compound & symmetry & system & theory & calculated bandgap [eV] & measured \\
\hline
SnSiAs2 & I-42d & - & HSEsol & 0.00 & - \\
K3 Mo1 O4 & I-43m, #217 & - & DFT (PBEsol) & 0.00 & - \\
Ag1 Cl6 La1 Rb2 & Fm-3m, #225 & +1.5% biaxial strain in the (110) plane, other dimensions held & r2SCAN meta-GGA & 3.99 & - \\
Ge1 Mg3 O4 & R-3m, #166 & - & MS-PBEl & 1.85 & - \\
Pt4 S1 Se9 Sn1 & P3m1, #156 & - & GFN1-xTB (tight binding) & 0.00 & - \\
C2 Hf1 Ta1 & R-3m, #166 & -3% biaxial strain in the (10-10) plane, other dimensions held & rev-vdW-DF2 & 0.00 & - \\
Ni6 Pd1 W1 & P4/mmm, #123 & - & HSEsol & 0.00 & - \\
Cd1 Hg1 Te4 Zn2 & Pm, #6 & +2.4% biaxial strain in the (001) plane & TASK & 1.10 & - \\
Ga3 In2 P4 Sb1 & Cm, #8 & - & HSE06 hybrid DFT & 1.41 & - \\
Cu2 In2 Pd3 & R-3m, #166 & -0.5% biaxial strain in the (0001) plane & DFT (PBEsol) & 0.00 & - \\
B3 Cr2 & Cmcm, #63 & +1% uniaxial strain along [010], other dimensions held & BEEF-vdW & 0.00 & - \\
cubic barium metatitanate & - & - & WC & 1.81 & band gap = 3.41 eV (thermal gap from high-temperature equilibrium conductivity (above 600 C), conductivity minimum vs PO2) \\
Hf3 S5 Se3 Sn1 & P3m1, #156 & - & r²SCAN+D3(BJ) & 0.82 & - \\
Ba1 Ge1 Ir1 & P4/nmm, #129 & - & HSE06 hybrid DFT & 0.00 & - \\
C1 Ga1 Hf2 & R3m, #160 & at 2 GPa & r2SCAN meta-GGA & 0.00 & - \\
C4H4FN3O & P21/c & - & HSE06+D3 & 4.19 & - \\
As2 Ga1 In3 P2 & Amm2, #38 & - & PBEsol0 & 1.41 & - \\
scheelite-type zirconium(IV) silicate & - & at 12 GPa & HSE06 hybrid DFT & 6.25 & ZrSiO4 (body-centred tetragonal, I41/amd) at ambient pressure: band gap = 6.5 eV (approximate experimental value) \\
O9 Pb2 Sn1 Ti3 & P4/mmm, #123 & - & DFT-LDA & 1.30 & - \\
C4 Cl6 Ge2 O4 Ru1 & P21/c, #14 & at 3 GPa & r²SCAN+rVV10 & 3.47 & - \\
As1 Sb1 Sc2 & P4/mmm, #123 & - & HSE03 & 0.00 & - \\
alpha-hafnium metal & - & - & DFT (PBEsol) & 0.00 & band gap = 0 eV (a metal, no gap) \\
In2 Sn1 Te1 & Pmn21, #31 & - & HSE06 hybrid DFT & 0.00 & - \\
In1 N8 Sc1 Y6 & P2/m, #10 & -1.5% biaxial strain in the (100) plane, other dimensions held & HSE06 hybrid DFT & 1.42 & - \\
BeCd3Se2Te2 & Pmm2 & - & revM11 & 5.81 & - \\
boron monoselenide & P-3m1, #164 & - & r²SCAN+D4 & 2.19 & - \\
Fe2Al9 & P21/c & - & rSCAN & 0.00 & - \\
O4 Pt1 Sn1 & Cmmm, #65 & -1.5% biaxial strain in the (100) plane & HSE06 hybrid DFT & 1.56 & - \\
Ge1 Hf1 Ru1 & Pnma, #62 & +1% biaxial strain in the (100) plane & AM05 & 0.00 & - \\
C8H6S2 & P21/c, #14 & - & r²SCAN+D3(BJ) & 2.68 & - \\
NbVIr10 & C2/m & - & r2SCAN meta-GGA & 0.00 & - \\
Ge3 Se5 Sn3 Te1 & P4mm, #99 & +0.8% biaxial strain in the (001) plane & GW (G0W0 from r²SCAN) & 0.42 & - \\